Simulation summary

GGA-PBEsol gives wurtzite BP in P63mc (at 8 GPa) an effective mass of electrons of 0.33 m_0. Experimentally, BP (zincblende, F-43m) at ambient pressure has an electron mass of 0.67 m_e (300 K). GGA-PBEsol predicts that ZnO (+2.25% (0001) biaxial strain) has an effective mass of electrons of 0.14 m_0. Experimentally, unstrained ZnO (P63mc) has an electron mass of 0.27 m_e (mean value). TPSS gives B3 AlP (-1.5% (001) biaxial strain) an effective mass of electrons of 0.32 m_0. GGA-PBEsol predicts that Cu2O in Pn-3m has an effective mass of electrons of 0.95 m_0. Measurements on it find an electron mass of 1 m_e (cuprite, single crystal, 1.2 K, magneto-absorption up to 32 T with exciton level fit). LDA gives CuAu-ordered GaAlAs2 in P-4m2 (remark: doubtful) an effective mass of electrons of 0.14 m_0. WC predicts that NaLi2Sb in Fm-3m has an effective mass of electrons of 0.27 m_0. PBEsol+D3 predicts that GaAlP2 in P3m1 has an effective mass of electrons of 0.27 m_0. GLLB-SC gives Al₂GaP₂As in P3m1, trigonal (+1% (0001) biaxial strain) an effective mass of electrons of 0.35 m_0. GGA-PBE predicts that B1 CaTe (external pressure of 1 GPa) has an effective mass of electrons of 0.33 m_0. AM05 gives antifluorite Li₂S (-1.2% (111) biaxial strain) an effective mass of electrons of 0.40 m_0. GGA-PBEsol predicts that AlGaN₂ in R-3m, rhombohedral has an effective mass of electrons of 0.32 m_0. LDA gives KO3Br in R3m (+3.6% biaxial strain in the (0001) plane) an effective mass of electrons of 0.60 m_0. GGA-PBEsol gives MgGeN₂ in R-3m, rhombohedral an effective mass of electrons of 0.39 m_0. r2SCAN+rVV10 gives AlGa₂ScN₄ in Cmmm, orthorhombic an effective mass of electrons of 0.22 m_0. GGA-PBE gives AlGaBP₃ in P3m1, trigonal (remark: doubtful) an effective mass of electrons of 0.24 m_0. mBJ gives AlSb an effective mass of electrons of 0.32 m_0. As measured, it has an electron mass of 0.3 m_e (mean value). GGA-PBEsol predicts that Zn₂STe in P3m1, trigonal (external pressure of 0.5 GPa) (remark: doubtful: the gap is so narrow that the bands may be inverted) has an effective mass of electrons of 0.12 m_0. PBEsol+D3 gives CsAu in Pm-3m (-3.6% uniaxial strain along [001]) an effective mass of electrons of 0.22 m_0. RPBE predicts that Al₂AsSb in P-4m2, tetragonal (external pressure of 4 GPa) has an effective mass of electrons of 0.19 m_0. GGA-PBEsol predicts that B₂NP in P-4m2, tetragonal (-1% (001) biaxial strain) (remark: doubtful) has an effective mass of electrons of 0.31 m_0. GGA-PBEsol gives zinc-blende GaP in F-43m (+1% biaxial strain in the (001) plane, other dimensions held) an effective mass of electrons of 0.34 m_0. In the lab, unstrained GaP (zincblende, F-43m) shows an electron mass of 0.35 m_e. MS2 gives CsO₃Cl in R3m, rhombohedral (lattice fixed to that of RbO₃Cl) an effective mass of electrons of 1.21 m_0. r2SCAN+rVV10 gives InBPSb in R3m, rhombohedral (-1.5% (0001) biaxial strain) an effective mass of electrons of 0.30 m_0. GGA-PBE predicts that hexagonal Li3P in P63/mmc (+1% biaxial strain in the (11-20) plane) has an effective mass of electrons of 0.30 m_0.